According to PBEsol+SOC, ilmenite-type TiNiO₃ (at 12 GPa) has a max. atomic spin moment m_s of 1.477 μ_B and a magnitude of the largest atomic orbital magnetic moment of 0.133 μ_B. Measurements on TiNiO3 (R-3) at ambient pressure find an ordered moment of 2.25 μB (powder, for Ni, neutron diffraction).
According to DFT-PBEsol, NaCdPS4 in I-4 has a formation enthalpy of -0.6 eV per atom.
According to DFT-r2SCAN, PtW₈ in I4/mmm has a mean density of states in a window of roughly ±0.2 eV centred on E_F of 0.722 states/eV per atom, a Voigt–Reuss–Hill shear modulus of 115.3 GPa, a Young's modulus (Voigt–Reuss–Hill average) of 307.7 GPa, an elastic constant C11 of 439.8 GPa, an elastic constant C12 of 248.2 GPa and an elastic constant C13 of 234.8 GPa.
According to mBEEF, LiP₃O₈ in C2/m has an average electron effective mass of 0.73 m₀.
At the r²SCAN+D3(BJ) level, C₈H₂₀Cl₄Se₂Sn in P2₁/c (at 0.5 GPa) shows a volume per atom of 11 A^3/atom. In the lab, C8H20Cl4Se2Sn (P21/c) at ambient pressure shows a volume of 11.92 Å³/atom (120 K, diffraction).
At the DFT-HSE06 level, Sb₂S₃ in R3̄c shows a computed direct gap E_g,dir of 1.704 eV and a median optical transition energy E_med of 4.297 eV. In the lab, Sb2S3 (Pnma) shows a smallest direct gap of 1.72 eV (single crystal, optical absorption).
At the DFT-r2SCAN level, TiTa2Mo in Fm-3m shows a mean density of states in a window of roughly ±0.4 eV centred on E_F of 1.325 states/eV per atom.
At the SevenNet-0 (machine-learned potential) level, ordered Ba₀.₅Sr₀.₅Sn₂ in P2/m (remark: without LO-TO splitting) shows an ω_max(Γ) of 137 cm⁻¹.
At the rev-vdW-DF2 level, HP1-SiS₂ (-3.6% uniaxial strain along [001], other dimensions held) shows an average electron effective mass of 0.55 m₀.
At the PET-OMAD-S+D3(BJ) (machine-learned potential) level, In₄GeP₂Te in I4̄2m shows a bulk modulus K of 55 GPa.
According to HSEsol, Cu₃Rh₂ in R3̄m has a computed energy band gap of 0.0 eV.
At the BLYP level, Ir₃Cr in Pm3̄m shows a computed energy band gap of 0.0 eV.
According to PET-OMat-S (machine-learned potential), PbRbTe₂ in I4/mcm has a volume per atom of 40 A^3/atom.
According to WC, LaSrF₅ in P4/mmm (remark: doubtful: it includes the strain energy of another functional's geometry) has a formation enthalpy of -4.2 eV per atom.
According to MS-B86bl, Sn2Te3 in R-3m (-1.5% biaxial strain in the (0001) plane) has a mean density of states in a window of roughly ±0.2 eV centred on E_F of 0.450 states/eV per atom.
According to AM05, stannite-type ZnCu₂SiTe₄ (+3% biaxial strain in the (110) plane) has an energy difference ΔE with respect to the unstrained lattice of 14.79 meV/atom and an average in-plane stress (σ_xx + σ_yy)/2 (tensile > 0) of 2.957 GPa.
At the DFT-PBEsol level, La₂SiO₅ in C2/c (+3% biaxial strain in the (001) plane, other dimensions held) shows a computed energy band gap of 4.0 eV. Experiment gives La2SiO5 (P21/c) an optical gap of 4.94 eV (undoped, indirect-allowed Tauc plot, diffuse reflectance).
At the PET-OMat-S (machine-learned potential) level, Ga₂B₂As₃Sb in P3m1 shows a lowest zone-center optical phonon frequency (negative if imaginary) of 33.53 cm⁻¹.
At the DFT-PBEsol level, Pb2OPo in P4/nmm shows a formation enthalpy of -0.6 eV per atom.
At the SevenNet-l3i5 (machine-learned potential) level, VZrS₂ in Pmma shows a lowest zone-center optical phonon frequency (negative if imaginary) of -91.98 cm⁻¹.
According to DFT-r2SCAN, CrAgNi2 in F222 (remark: doubtful: it includes the strain energy of another functional's geometry) has a formation enthalpy of 0.3 eV per atom.
According to MGGAC, V₃NbO₁₀ in P1 (at 6 GPa) has a computed direct gap E_g,dir of 1.810 eV.
At the OFR2 level, Pb2ScBiSn2O9 in Cmmm (remark: doubtful) shows a direction-averaged hole mass m_h (harmonic mean) of 1.492 m₀.
At the DFT-PBEsol level, ordered PtGe₀.₅Si₀.₅ in P4/nmm (on the lattice of Ni2GeSi) shows a mean density of states in a window of roughly ±0.2 eV centred on E_F of 0.104 states/eV per atom.
At the OFR2 level, MoO₂ in C2/m shows a mean density of states in a window of roughly ±0.2 eV centred on E_F of 0.258 states/eV per atom, a spin polarization ratio near the Fermi energy of 97.57 % and a max. atomic spin moment m_s of 1.940 μ_B.
At the vdW-DF3-opt2 level, WV₂Ti in Immm (-2% biaxial strain in the (100) plane) shows a mean density of states in a window of roughly ±0.2 eV centred on E_F of 1.402 states/eV per atom and an average v_F of 3.054 10⁵ m/s.
According to PET-OMat-S (machine-learned potential), TiMo₃WC₅ in Amm2 has a Voigt–Reuss–Hill shear modulus of 189.4 GPa, a Young's modulus (Voigt–Reuss–Hill average) of 473.6 GPa, a polycrystalline Poisson's ratio ν (Hill average) of 0.250, a polycrystalline P-wave velocity of 7.869 km s⁻¹, a S-wave velocity of the polycrystalline material of 4.543 km s⁻¹ and a Debye temperature Θ_D from the average sound velocity of 686.0 K.
According to SevenNet-0 (machine-learned potential), TiGdO₃ in P6₃/mmc has a volume per atom of 13 A^3/atom.
At the HSEsol level, AgNiTi₄ in P4/mmm (+1% biaxial strain in the (110) plane) shows a computed energy band gap of 0.0 eV.
According to PET-OMat-S (machine-learned potential), SnGe₄Si₇ in Cm (-2% biaxial strain in the (010) plane) has a volume per atom of 22 A^3/atom.
According to DFT-PBEsol, Ca₃SiO in Imma (+1% uniaxial strain along [010], other dimensions held) has an energy difference ΔE with respect to the unstrained lattice of 0.688 meV/atom and a uniaxial stress (tension positive) of 1.253 GPa.
At the DFT-r2SCAN level, ordered Ge₀.₇₅Si₀.₂₅ in P2₁/m shows a volume per atom of 22 A^3/atom.